| compound | space group | system | experiment | theory | remark | result |
|---|---|---|---|---|---|---|
| Cu2CdGeTe2Se2 | C2 | - | - | r2SCAN meta-GGA | without LO-TO splitting | highest-frequency Γ mode without LO–TO splitting 245 cm-1 |
| ordered Hg0.4Zn0.6S0.4Te0.6 | R3m | (10-10) plane strained biaxially by -1% | - | GGA-PBEsol | - | frequency of the lowest Γ-point optical mode (negative values denote imaginary frequencies) 17.87 cm-1 |
| ordered SnS1.5Te0.5 | P-3m1 | (0001) plane strained biaxially by +1% | - | HSE06+D3(BJ) | - | volume 24.3 A^3/atom |
| ordered Hf0.5Zr0.5VGe | I4mm | - | - | optB88-vdW | doubtful: it includes the strain energy of another functional's geometry | ΔEf -0.60 eV per atom |
| In2SrCl2Br2 | C2/m | - | - | DFT-LDA | doubtful: it includes the strain energy of another functional's geometry | ΔEf -1.51 eV per atom |
| V4Mo | R-3m | at 16 GPa | - | DFT-LDA | - | density of electronic states g(E) within roughly 0.2 eV on either side of the Fermi level 1.256 states/eV per atom |
| WIr2Ga | P4/mmm | constrained to the TaIr2Ga lattice | - | HSE06 hybrid DFT | - | density of electronic states g(E) within roughly 0.2 eV on either side of the Fermi level 0.191 states/eV per atom; mean Fermi speed 9.860 10⁵ m/s |
| BSeF | R3m | - | - | PET-MAD-S 1.6+D3(BJ) (machine-learned potential) | - | bulk modulus 33 GPa |
| wurtz-stannite MgCu2SiSe4 | - | uniaxially strained by +1.2% along [010] | unstrained MgCu2SiSe4 (Pmn21): volume = 21.98 Å³/atom (293 K, diffraction) | r²SCAN+D3(BJ)-ATM | - | volume 21.8 A^3/atom |
| Ba2TlTaO6 | Fm-3m | uniaxially strained by -1.6% along [001] | - | r2SCAN meta-GGA | - | strain energy per atom 2.199 meV per atom; σ (uniaxial, tension positive) -2.993 GPa |
| W3Ti | Fm-3m | on the lattice of W3Mo | - | GGA-PBEsol | - | mean Fermi speed 5.863 10⁵ m/s; direction-averaged Drude plasma frequency 7.542 eV; ⟨ρλ⟩ (orientational average) 6.266 10⁻¹⁶ Ω m² |
| ferroelectric NaNO2 | - | - | formation enthalpy = -358.7 kJ/mol, or -0.9294 eV/atom (298 K) | MS-B86bl | - | ΔEf -0.77 eV per atom |